DFT results

Within r²SCAN+rVV10, NbMn2 (Fd-3m) is found to have an energy of formation of -0.01 eV/atom. Experimentally, NbMn2 (C14 Laves, MgZn2-type, P63/mmc) has a formation enthalpy of -45.04 kJ/mol (298 K, drop isoperibolic calorimetry in Ni bath).

Within r2SCAN, NbIn2O5 (Cc) is found to have an energy of formation of -2.22 eV/atom.

Mn2KS2 (I4/mmm) was studied in r²SCAN+rVV10, where its energy of formation equals -1.06 eV/atom.

Within r²SCAN+U, SrFeSiO4 (Pnma) is found to have an energy of formation of -2.79 eV/atom.

SiP2N4S (Pmmn) was studied in r²SCAN+rVV10, where its energy of formation equals -0.37 eV/atom.

SnAlFe2 (P-3m1) was studied in r2SCAN, where its energy of formation equals -0.11 eV/atom.

AlClF4 (P21/c) was studied in r2SCAN, where its energy of formation equals -2.63 eV/atom.

Ba3Zn3Bi4 (I-43d) was studied in r2SCAN, where its energy of formation equals -0.68 eV/atom.

Within r²SCAN+rVV10, AuYTeS (P3m1) is found to have an energy of formation of -1.16 eV/atom.

Within r²SCAN+rVV10, ScKTe2 (R-3m) is found to have an energy of formation of -1.49 eV/atom.

MnBe (Pm-3m) was studied in r2SCAN, where its energy of formation equals -0.14 eV/atom.

Rh2PtBiO6 (Cmmm) was studied in r2SCAN, where its energy of formation equals -0.98 eV/atom.

Within r2SCAN, γ′-trinickel aluminide is found to have an energy of formation of -0.42 eV/atom. When it is measured, the formation enthalpy is -37.6 kcal/mol (Cu3Au type).

PdFeF4 (P-3) was studied in r²SCAN+U, where its energy of formation equals -2.03 eV/atom.

Within r2SCAN, NiFeSi (P63/mmc) is found to have an energy of formation of -0.34 eV/atom.

Within r²SCAN+U+rVV10, SnZrNiO6 (P312) is found to have an energy of formation of -2.05 eV/atom.

WTi2O6 (Cmmm) was studied in r²SCAN+U, where its energy of formation equals -2.84 eV/atom.

Within r²SCAN+U, LaMnRhO4 (P21/c) is found to have an energy of formation of -2.25 eV/atom.

ScGa3O6 (R3) was studied in r2SCAN, where its energy of formation equals -2.48 eV/atom.

CaCoSiH (P4/nmm) was studied in r2SCAN, where its energy of formation equals -0.53 eV/atom.

Within r2SCAN, Sn2BaO5 (C2/m) is found to have an energy of formation of -2.14 eV/atom.

BiNb2O7 (P21/c) was studied in r²SCAN+rVV10, where its energy of formation equals -2.40 eV/atom.

Within r2SCAN, Sn2Ti (I4/mcm) is found to have an energy of formation of -0.18 eV/atom.

Within r2SCAN, Mn4Si3 (R-3) is found to have an energy of formation of -0.28 eV/atom.

Within r2SCAN, Ti3Ba2Sb4 (Ibam) is found to have an energy of formation of -0.78 eV/atom.

Within r²SCAN+rVV10, SnPtF7 (C2/c) is found to have an energy of formation of -2.04 eV/atom.

MoInAuS4 (Pca21) was studied in r²SCAN+rVV10, where its energy of formation equals -0.45 eV/atom.

Within r²SCAN+rVV10, Mo5NiP2 (I4/mcm) is found to have an energy of formation of -0.32 eV/atom.

Within r²SCAN+rVV10, LaSnSbO6 (P312) is found to have an energy of formation of -2.41 eV/atom.

Within HSE06+D3, MnRhO5Se (P21/c) is found to have an energy of formation of -1.15 eV/atom.

Within r²SCAN+rVV10, C15 Co2Nb (Fd-3m) is found to have an energy of formation of -0.07 eV/atom. When it is measured, the formation enthalpy is -13.7 kcal/mol (298 K).

Within r²SCAN+rVV10, MgSi2Se5 (C2/m) is found to have an energy of formation of -0.73 eV/atom.